DFT results

[PBEsol] LuCuNBr (P3m1): energy of formation = -1.05 eV per atom
[PET-MAD-S 1.6 (machine-learned potential)] rock-salt TiN (Fm-3m): shear modulus (Hill average) = 153.3 GPa, Young's modulus (Hill average) = 382.4 GPa, elastic constant C11 = 550.1 GPa, elastic constant C12 = 103.4 GPa, elastic constant C44 = 118.6 GPa [measured: shear modulus = 176.2 GPa, Young's modulus = 440 GPa, C11 = 625 GPa (cubic), C12 = 165 GPa (cubic), C44 = 163 GPa (cubic)]
[LAK] SbAsN2, 2D form, ε_biax = +1.5% in plane: electron affinity = 2.79 eV
[PBEsol] Ba3Hf2TiO9 (P-3m1): computed smallest direct gap = 2.803 eV
[PBE] Ta2Nb3N5 (R-3m), external pressure of 20 GPa: lattice constant a = 3.071 Å, lattice constant c = 37.52 Å, density = 11.55 g/cm³, mean distance to the nearest neighbour = 2.161 Å, shortest distance from Nb to its first shell of neighbours = 2.174 Å, longest distance from Nb to its first shell of neighbours = 2.191 Å
[PBEsol] InAu3S2 (Pmma): energy of formation = 0.02 eV per atom
[PBE] HfZr2O6 (Immm): volume = 11.1 Å³ per atom
[PBEsol] KSnH3 (Pm-3m) (remark: without LO-TO splitting): top optical phonon = 555 cm⁻¹
[PBEsol] NbTiV2Si4 (Pmmm), +1% biaxial strain in the (010) plane: computed band gap = 0.00 eV
[SevenNet-0 (machine-learned potential)] LuTaO4 (I4_1md): energy of formation = -3.28 eV per atom
[PBE] Na3CaYSe4 (P-43m): volume = 31.4 Å³ per atom
[rSCAN] nitratine (NaNO3) (R-3c), -0.75% isotropic strain within the (0001) plane: computed smallest direct gap = 3.804 eV
[PBEsol] sidorenkite (Na3MnCPO7), -1% strain applied along the [001] axis: mean electron mass = 0.53 electron masses
[PBEsol] CaMg2Sb2 (P-3m1), +2.4% biaxial strain in the (10-10) plane: lowest optical phonon at the zone centre (negative if imaginary) = 74.44 cm⁻¹, mean electronic relative permittivity = 10.69, long-wavelength refractive index (mean over directions) = 3.270
[LDA] Hg2ZnSe2Te (Immm): energy of formation = -0.22 eV per atom
[r2SCAN] Y3AlN4 (Pm): transverse speed of sound in a polycrystal = 3.028 km/s, elastic Debye temperature = 405.1 K
[PBE] InCu2Sb (P-6m2): density of states within about 0.2 eV of the Fermi level = 0.321 states/eV per atom, mean Fermi velocity = 9.726 10⁵ m/s, Drude plasma energy (mean over directions) = 6.884 eV, Drude plasma energy (in the basal plane) = 7.328 eV, Drude plasma energy (along c) = 5.896 eV, resistivity times mean free path, ρλ (mean over directions) = 11.05 10⁻¹⁶ Ω m²
[r2SCAN] LaZn2 (Imma), -0.8% isotropic strain within the (001) plane: volume = 22.0 Å³ per atom [measured: unstrained LaZn2 (Imma): volume = 23.00 Å³/atom (diffraction)]
[rSCAN] CsGaOS (Pmm2), on the lattice of CsGaOSe: density of states within about 0.2 eV of the Fermi level = 0.040 states/eV per atom
[PET-OMAD-S+D3(BJ) (machine-learned potential)] MoSSe (P-3m1): elastic constant C44 = 23.58 GPa, Poisson's ratio (Hill average) = 0.253
[HSE06@PBE] BaSrF4 (P4/nmm), +0.5% isotropic strain within the (001) plane: computed band gap = 8.83 eV
[SevenNet-l3i5 (machine-learned potential)] Mn6ZnGeC2 (P4/mmm): energy of formation = -0.13 eV per atom
[SevenNet-l3i5 (machine-learned potential)] Th5Sb3 (P6_3/mcm): elastic constant C44 = 12.84 GPa, Poisson's ratio (Hill average) = 0.365, longitudinal speed of sound in a polycrystal = 3.083 km/s, transverse speed of sound in a polycrystal = 1.421 km/s, elastic Debye temperature = 153.6 K
[LDA] In3NPAs (P3m1): density of states within about 0.2 eV of the Fermi level = 0.117 states/eV per atom
[PBE+D3(BJ)] ZrSSe (P3m1): density = 4.848 g/cm³, mean distance to the nearest neighbour = 2.613 Å, lattice constant a = 3.687 Å, lattice constant c = 17.65 Å, mean distance from the Zr site to its 6 nearest neighbours = 2.621 Å
[SevenNet-l3i5 (machine-learned potential)] SnGe3S4 (Cmmm): volume = 21.5 Å³ per atom
[PBEsol] cubic perovskite SrWO3: density of states within about 0.2 eV of the Fermi level = 0.321 states/eV per atom, shear modulus (Hill average) = 80.08 GPa, Young's modulus (Hill average) = 213.4 GPa, elastic constant C11 = 423.2 GPa, elastic constant C12 = 106.2 GPa, elastic constant C44 = 48.79 GPa
[PBEsol] Fe4PtNi3 (Cmmm), +2% strain applied along the [010] axis: net moment = 1.62 μB per atom
[PBEsol] PtNi3Si4 (R3): density of states within about 0.2 eV of the Fermi level = 0.372 states/eV per atom
[PBE] Li2TaNbO6 (P4/m): volume = 11.6 Å³ per atom
[PBE0] 1T-HfS2 (P-3m1), -3% biaxial strain in the (0001) plane: computed band gap = 2.21 eV [measured: HfS2 (P-3m1): band gap = 2.06 eV (an indirect gap, at 20 K, by optical transmittance and thermoreflectance, on a single crystal)]
[GW (G0W0@PBE)] In2GaAlP4 (R3m), external pressure of 3 GPa: computed smallest direct gap = 1.804 eV